We ran GAM on Nb substituting for Sc in Sc2MoAl3 (R-3m) (1 in 16) (remark: doubtful: it includes the strain energy of another functional's geometry) and found that its ΔE_sub is 0.20 eV.
We ran DFT (LDA) on ordered Zn₀.₅Cd₀.₅S₀.₂₅Se₀.₂₅Te₀.₅ (P-4) (remark: doubtful: it includes the strain energy of another functional's geometry) and found that its formation energy is -0.48 eV per atom.
When ordered Sr₀.₅Ca₀.₅TaNO₂ (Pm) is calculated with DFT (r2SCAN), the K_0 is 160 GPa.
We ran SG4 on Cu₅PtZn₆ (Immm) and found that its N(E) within ~0.4 eV of E_F is 0.276 states/eV per atom.
We ran SevenNet-0 (machine-learned potential) on ordered Cd₀.₈Mg₀.₂S₀.₆Se₀.₄ (Cm) and found that its G_H is 13.00 GPa, its modulus of elasticity (Hill average) is 35.70 GPa, its maximum zone-centre vibrational frequency of the computational cell is 308.1 cm-1, its Poisson's ratio (Voigt–Reuss–Hill average) is 0.373, its v_L (polycrystal) is 3.796 km s⁻¹ and its polycrystalline shear wave velocity is 1.706 km s⁻¹.
We ran DFT (PBEsol) on a thin (110)-oriented layer of GaY₃Zn₂ (approximately 8 Å thick, with Sn on the outermost Ga sites) and found that its electron work function is 3.80 eV.
We ran hybrid DFT (HSE06) on a 2D sheet of SeSi₂ (Cmcm) (number of layers: 1) (remark: doubtful: it includes the strain energy of another functional's geometry) and found that its formation energy is -0.20 eV per atom.
We ran optB88-vdW on B substituting for C (next to 4 Nb and 1 Ta) in ordered Ta₀.₅Nb₀.₅C (P-3m1) (substituted fraction x = 1/16) (remark: doubtful) and found that its N(E) within ~0.4 eV of E_F is 0.383 states/eV per atom.
When the (110) surface of Sc2Ag3 (I4/mmm) (7.4 Å film) is calculated with DFT (r2SCAN), the N(E) within ~0.2 eV of E_F is 0.918 states/eV per atom.
We ran SCAN on a neutral Sb-site vacancy (next to 4 Sc, 4 Y and 1 Zr) in Sb₂Sc₂YZr (I4mm) (30-site supercell) and found that its N(E) within ~0.4 eV of E_F is 1.004 states/eV per atom.
When S substituting for P in ordered In₀.₅Ga₀.₅P₀.₅Sb₀.₅ (P3m1) (substituted fraction x = 1/9) is calculated with r2SCAN+rVV10, the calculated energy gap between occupied and unoccupied states is 0.000 eV.
When the (110) surface plane of GaMoO₃ (C2/c) (t_film = 13.4 Å) is calculated with hybrid DFT (HSE06) (remark: not the ground state), the electron affinity (EA) is 3.28 eV.
When P substituting for C (site 2 of 2) in C₃Ga₂Hf₅ (C2/m) (substituted fraction x = 1/9) is calculated with hybrid DFT (HSE06), the ΔE_sub is 0.63 eV.
We ran DFT (r2SCAN) on a neutral Al-on-Mo antisite in AlMo₂ (P-3m1) (Al-rich environment, 27 atoms per supercell) and found that its ΔE_f is -0.28 eV.
We ran DFT (LDA) on the (110) surface plane of IrMgRuSn (F-43m) (t_film = 6.7 Å) and found that its N(E) within ~0.2 eV of E_F is 0.902 states/eV per atom.
We ran MACE-MPA-0 (machine-learned potential) on the (110) surface plane of Hf₂Ir₃Mg (P4/mmm) (t_film = 6.7 Å) and found that its surface formation energy is 1.54 J m-2.
When the (010) surface plane of CoNi₂Te₂ (Ibam) (t_film = 5.2 Å) is calculated with HISS, the electron work function is 4.86 eV.
We ran DFT (r2SCAN) on Nb substituting for Hf in HfNiP (Pnma) (1 in 8) and found that its unit-cell parameter a is 6.257 Å, its lattice constant b is 3.674 Å, its lattice parameter c is 7.093 Å, its average distance from the dopant site to its 11 nearest neighbors is 2.752 Å and its ΔV/V (per-atom volumes) is -0.786 %.
We ran DFT (LDA) on the (010) surface plane of orthorhombic B₄Fe (t_film = 5.3 Å) (remark: doubtful: it includes the strain energy of another functional's geometry) and found that its surface formation energy is 4.35 J m-2.
When the (010) surface of LaAuZn2Si (Imm2) (12.7 Å film) is calculated with BEEF-vdW, the electron work function is 3.94 eV.
When Hf substituting for Cd in wurtz-stannite Ag₂CdS₄Si (substituted fraction x = 1/4) is calculated with DFT (LDA), the calculated largest energy gap near the Fermi level is 1.260 eV and the calculated energy gap between occupied and unoccupied states is 0.052 eV. As measured, undoped Ag2CdS4Si (Pmn21) has a band gap of 2.56 eV (powder, diffuse reflectance).
When the (10-10) surface plane of B₆Sc₂Ti (P6/mmm) (t_film = 18.5 Å) is calculated with DFT (PBEsol), the N(E) within ~0.2 eV of E_F is 0.313 states/eV per atom.
When ordered PtS₀.₅Se₁.₅ (Cm) is calculated with r2SCAN+D3(BJ), the average layer spacing d_avg is 5.251 Å.
When a neutral Co interstitial in Co₃MoSi₅ (I-4m2) (relative to the pure elements, supercell of 36 atoms) is calculated with DFT (LDA) (remark: doubtful: it includes the strain energy of another functional's geometry), the ΔE_f is -0.52 eV.